Computed values

Crystal; Symmetry; System; measured; Functional; Remark; Result
Rh3IrRu2Zr2; Fmmm; -; -; MACE-MPA-0 (machine-learned potential); -; "G_VRH 99.11 GPa; VRH Young's modulus 258.3 GPa; maximum zone-centre vibrational frequency of the computational cell 201.4 1/cm; ZrRuIr2–ZrRuRh2 mixing energy (P4/mmm endmembers as reference) -1.268 meV atom⁻¹; Poisson's ratio (Voigt–Reuss–Hill average) 0.303; isotropic aggregate VP 5.475 km/s"
Ga2InHg3Te3I3; P31m; -; -; r2SCAN+rVV10; -; ΔEf -0.45 eV atom⁻¹
WYN2(001); Pnma; 15.6 Å slab; -; vdW-DF; doubtful; work function 4.11 eV
Ag2CaGeS4; I222; -; -; DFT-PBEsol; -; V/N 21.0 Å^3/atom
Al2Ru3Ti; -; (010)-cut slab, ~13 Å thick ({110} of the parent cubic lattice); -; HSE03; -; DOS near EF (about ±0.2 eV) 0.541 states/eV per atom
δ-Ni2Al3; -; Pd_Al center (6-fold site), 1 of 18 replaced; -; SevenNet-l3i5 (machine-learned potential); -; ΔE_sub 0.77 eV
Hf3N4(11-20); R-3m; 6.8 Å slab; -; r2SCAN+D3(BJ); -; conduction band minimum below the vacuum level 2.25 eV
PuK2Cl6; C2/m; -; volume = 31.14 Å³/atom (diffraction); DFT-r2SCAN; -; V/N 30.3 Å^3/atom
SnNb5Ge2; Fmmm; Sn_i× center, 32-atom host supercell, chemical potentials taken from the elemental phases; -; DFT-PBEsol; -; E_f 4.98 eV
CsCl2; I4/mmm; Sr substituting for Cs, 1 in 10; -; DFT-PBEsol; doubtful: the cell's symmetry or starting geometry may have kept it from a lower structure; ΔE_sub -2.02 eV
Ga3Cu3Pd(0001); P6_3/m; 6.3 Å slab; -; DFT-r2SCAN; -; surface energy per unit area 1.04 J/m2
chalcopyrite AlAgS2; I-42d; Fe_Ag center, 1 of 8 replaced; undoped AlAgS2 (I-42d): band gap = 3.13 eV (single crystal, room-temperature gap); DFT-HSE06; -; "calculated maximum gap around the Fermi energy 1.303 eV; calculated gap between the highest occupied and lowest unoccupied levels 1.247 eV; total spin moment ms of the cell 3 μB; largest atomic spin magnetic moment 2.805 μB"
HfSc3C2S2(11-20); P3m1; 6.8 Å slab; -; DFT-PBEsol; -; DOS near EF (about ±0.2 eV) 0.344 states/eV per atom
Be3N2; -; (10-10)-cut slab, thickness ≈ 7 Å, Mg substituted for the outermost Be; -; DFT-HSE06; -; calculated E_gap 1.83 eV
Na6OTe2(10-10); P-3m1; 11.8 Å slab; -; HSE12s; -; ionization energy 4.91 eV
Rh9TaPu2(0001); P-3m1; 20.4 Å slab; -; DFT-r2SCAN; -; "mean nearest-neighbour (NN) spacing 2.729 angstrom; geometric slab thickness excluding atomic radii 18.43 angstrom; shortest interatomic distance 2.661 angstrom"